GGA-PBEsol run on Hf₂TaCN₂ (I4/mmm) finished: ΔEf = -1.46 eV atom⁻¹
r²SCAN run on Sr2HfS4 (Pbam) finished: ΔEf = -2.20 eV atom⁻¹
r²SCAN+D3(BJ) run on VGeS₄ (I4₁md) finished: ΔEf = -0.56 eV atom⁻¹
DFT-LDA run on PbGe₁₂Si₃ (P3m1) finished: ΔEf = 0.07 eV atom⁻¹
r²SCAN run on BaNiZnAl₂ (I4mm) finished: ΔEf = -0.24 eV atom⁻¹
SG4 run on Ta₄AlGa₃B₄ (Cm) finished: ΔEf = -0.51 eV atom⁻¹
GGA-PBEsol run on PtAlSi (P4/nmm) finished: ΔEf = -0.73 eV atom⁻¹
r²SCAN+SOC run on Ba₂GeSe₄ (Ama2) (remark: doubtful: it includes the strain energy of another functional's geometry) finished: ΔEf = -1.57 eV atom⁻¹
DFT-LDA run on Hf₂PdIn (P4/mmm) finished: ΔEf = -0.46 eV atom⁻¹
mBEEF run on K₂SnHfTeSe₃ (Pm) finished: ΔEf = -1.09 eV atom⁻¹
r²SCAN run on Li₃AsO₄ (trilithium arsenate) (I-42m) finished: ΔEf = -2.07 eV atom⁻¹; vs experiment: Li3AsO4 (Pmn21): formation enthalpy -1702 kJ/mol, or -2.205 eV/atom (298 K, Barin's thermochemical tables)
MACE-MPA-0+D3(BJ) (machine-learned potential) run on AgAlCOCl₄ (P-1) finished: ΔEf = -1.15 eV atom⁻¹
PET-OMat-S (machine-learned potential) run on K₂YBiSe₄ (P2/m) finished: ΔEf = -1.29 eV atom⁻¹
rVV10 run on CdGe3I8 (R-3m) finished: ΔEf = -0.77 eV atom⁻¹
GGA-PBEsol run on PbSeS (Ima2) finished: ΔEf = -0.32 eV atom⁻¹
r²SCAN run on YScAl₆ (P-6m2) finished: ΔEf = -0.44 eV atom⁻¹